Simulation summary

| crystal | symmetry | case | functional | remark | formation energy [eV/atom] | measured |
|---|---|---|---|---|---|---|
| AgAuIn4 | P-6m2 | 3 + 3 superlattice | DFT-PBEsol | - | -0.05 | - |
| CdF6K2Zn | No. 123 | (2,2) superlattice | PBEsol+D3(BJ) | doubtful: it includes the strain energy of another functional's geometry | -2.48 | - |
| Pb2CdSnSe4 | P2/m | - | DFT-HSE06 | doubtful: it includes the strain energy of another functional's geometry | -0.54 | - |
| Co$_{2}$LiSi | Fm$\bar{3}$m, no. 225 | - | RPA@r2SCAN | - | -0.29 | - |
| γ-AlTi | - | - | BEEF-vdW | - | -0.42 | formation enthalpy -72.7 kJ/mol |
| CdAgCuAuSc$_{4}$ | R3m, no. 160 | 1/1 SL | optB88-vdW | doubtful: it includes the strain energy of another functional's geometry | -0.45 | - |
| SnRh$_{3}$ | Pm$\bar{3}$m, no. 221 | - | PET-OMAD-S (machine-learned potential) | - | -0.29 | - |
| ordered Ta$_{1.5}$Nb$_{1.5}$Zn | R32, no. 155 | 1/1 SL | WC | doubtful: it includes the strain energy of another functional's geometry | 0.03 | - |
| BiK$_{2}$SbS$_{2}$Te$_{2}$ | Pm, no. 6 | 1/1 SL | DFT-r2SCAN | doubtful: it includes the strain energy of another functional's geometry | -0.74 | - |
| Li$_{2}$RbTlTe$_{2}$ | P4mm, no. 99 | - | MACE-MPA-0 (machine-learned potential) | - | -0.88 | - |
| ordered RbAl$_{0.5}$Ga$_{0.5}$S$_{2}$ | C2, no. 5 | 1/1 SL | DFT-HSE06 | - | -1.27 | - |
| BiAu$_{4}$In$_{2}$Sb | Amm2, no. 38 | 2/2 SL | BEEF-vdW | - | -0.09 | - |
| Ti2Pt2CuPdAu2 | P-4m2 | 1 + 1 superlattice | DFT (LDA) | doubtful: it includes the strain energy of another functional's geometry | -0.56 | - |
| ScInN2 | P-4m2 | 1 + 1 superlattice | DFT (LDA) | - | -1.05 | - |
| SnNiGd | P6$_{3}$/mmc, no. 194 | - | DFT-r2SCAN | doubtful: it includes the strain energy of another functional's geometry | -0.58 | - |
| HfTiAs | Cmm2 | 2 + 2 superlattice | PET-OMAD-S (machine-learned potential) | - | -0.80 | - |
| ZnAuAgGeTe$_{4}$ | I$\bar{4}$, no. 82 | 1/1 SL | optPBE-vdW | - | -0.13 | - |
| IrCoTi$_{8}$ | P2$_{1}$/m, no. 11 | 2/2 SL | DFT-PBEsol | - | -0.31 | - |
| Ru$_{3}$As$_{2}$ | P$\bar{3}$m1, no. 164 | - | DFT-r2SCAN | - | -0.13 | - |
| Hf2ZrTaW4Si4 | Aem2 | 2 + 2 superlattice | DFT-r2SCAN | - | -0.41 | - |
| HfZr3Ti3In | P3m1 | 2 + 2 superlattice | PET-OMat-S (machine-learned potential) | - | -0.01 | - |
| CuLaSi | P6$_{3}$/mmc, no. 194 | - | DFT-r2SCAN | - | -0.67 | - |
| CrCoCuIn | P4/nmm | 1 + 1 superlattice | DFT-PBEsol | - | 0.22 | - |
| Pd$_{3}$Ta | Pmmn, no. 59 | - | DFT-r2SCAN | - | -0.47 | Pd3Ta (I4/mmm): formation enthalpy -144.4 kJ/mol (direct synthesis calorimetry at 1473 K) |